chromium, (001) slab, ~10 Å thick; PBE (remark: doubtful); electron work function 3.7 eV
karelianite (vanadium sesquioxide), (0001) facet, 4.7 Å thick; PBE; DOS within ~0.2 eV of EF 0.621 states/eV per atom; spin polarization near the Fermi level 96.72 %; maximum local spin moment 2.164 μ_B
L12 Ni3Fe [Pm-3m], (111) surface, 10.2 Å film; revPBE; total magnetic moment per atom 1.2 μ_B/atom
C54-titanium disilicide (001), 6.4 Å thick; PBEsol; electron work function 3.7 eV [measured: TiSi2 (Fddd): work function 4 eV]
orthorhombic copper monotelluride, nanosheet, 1 ML; rVV10; cleaving energy 0.4 J/m²
rocksalt lutetium bismuthide (001) [Fm-3m, no. 225], 9.2 Å thick; WC; DOS within ~0.2 eV of EF 0.153 states/eV per atom
MgZnO2 (110) [P4/mmm, no. 123], 17.0 Å thick; CHGNet 0.3.0 (machine-learned potential); specific surface energy 0.6 J/m²
In2GaAs3 [P3m1], (11-20) surface, 8.6 Å film; HSE06; calculated band gap 1.5 eV
WMoS2Se2 [Cm, no. 8], nanosheet, 2 ML; PBE+D3(BJ) (remark: doubtful); CBM effective mass 0.80 mₑ
TiTaCAl [R3m], (11-20) surface, 4.6 Å film; PBE; ⟨dNN⟩ 2.243 Å; distance between the top and bottom atomic planes of the slab 3.067 Å; closest atom–atom distance 2.012 Å
niobium pentoxide [Pmmn, no. 59]; PBE; volume per atom 14 Å^3/atom [measured: Nb2O5 (C2/c): volume 11.91 Å³/atom (diffraction)]
rutile-type zirconia [P42/mnm, no. 136], fluorine dopant on an oxygen site, on 1 of 16 sublattice sites; r²SCAN; lattice parameter a 4.892 Å; lattice constant c 3.262 Å; ⟨d⟩ from the doped site to its 3 NNs 2.286 Å; per-atom volume change ΔV/V0 1.162 %
Zr2Sn2S4Te3Se, nanosheet; MACE-MPA-0 (machine-learned potential); ΔEf -0.8 eV per atom
SnGe [P63mc, no. 186], phosphorus dopant on a germanium site, 5.56% P-doped; r²SCAN; calculated energy gap between occupied and unoccupied states 0.000 eV
ZrTiSi2 (010) [P21/m, no. 11], 3.7 Å thick; PBE (remark: doubtful: it includes the strain energy of another functional's geometry); specific surface energy 1.9 J/m²
BeHg2Zn [P21]; PBEsol; ΔEf 0.2 eV per atom
Zr3HfSe8 [Pmm2, no. 25]; HSE06@PBE; calculated lowest direct band-gap energy E_dir 1.469 eV
Li2AgP (0001) [P63/mmc, no. 194], 3.8 Å thick; PBEsol; IP 1.7 eV
BiSb3Se4Te2, neutral Se vacancy (site 1 of 4) in a sheet, 20-atom cell; PBEsol; electron affinity (EA) 4.6 eV
Fe4Co (100) [C2/m, no. 12], 10.4 Å thick; r²SCAN (remark: doubtful: it includes the strain energy of another functional's geometry); specific surface energy 3.4 J/m²
CuBS2 (110) [I-42d, no. 122], 7.0 Å thick; PBEsol; electron affinity (EA) 4.0 eV
HfZrO4 [Pc], (010) surface, 15.9 Å film; PBE0@PBE; IP 8.9 eV
Ga2AlAsSb2 [Cm, no. 8], neutral gallium vacancy (next to 1 As and 3 Sb), 36-atom cell, chemical potentials of the pure elements; revTPSS (remark: doubtful: it includes the strain energy of another functional's geometry); ΔEf 2.3 eV
TiMoP2 (010) [Imm2, no. 44], 9.8 Å thick; r²SCAN (remark: doubtful: the average over energy may be far from the value at the Fermi level itself, and can even change the other way); DOS within ~0.2 eV of EF 0.444 states/eV per atom